Simulation summary

| compound | symmetry | measured | method | volume per atom [Å3/atom] |
|---|---|---|---|---|
| CsSb2ClF6 | Imm2 | - | r2SCAN+rVV10 | 19 |
| Zr3Nb2NiBi3 | P63/mcm | - | r2SCAN | 21 |
| ErGaO<sub>3</sub> | P6<sub>3</sub>cm | - | r2SCAN | 12 |
| LiI·H<sub>2</sub>O | Pmma | - | r2SCAN+D4 | 15 |
| ZrPb | P4/mmm | - | r2SCAN | 24 |
| Bi2O2BrCl3 | P21/m | - | r2SCAN+rVV10 | 22 |
| TlF | P-43m | TlF (Pma2): volume 20.52 Å³/atom (diffraction) | rev-vdW-DF2 | 22 |
| Cu4HfS4 | P-43m | - | r2SCAN | 18 |
| La<sub>3</sub>ScSb<sub>3</sub> | I4/mmm | - | r2SCAN+rVV10 | 32 |
| BaGa<sub>2</sub>Si<sub>2</sub>O<sub>8</sub> | C2/c | volume 14.66 Å³/atom (diffraction) | r2SCAN | 15 |
| LuCuTe<sub>2</sub> | R3m | - | r2SCAN+rVV10 | 28 |
| TlIrCl<sub>6</sub> | R-3 | - | rev-vdW-DF2 | 24 |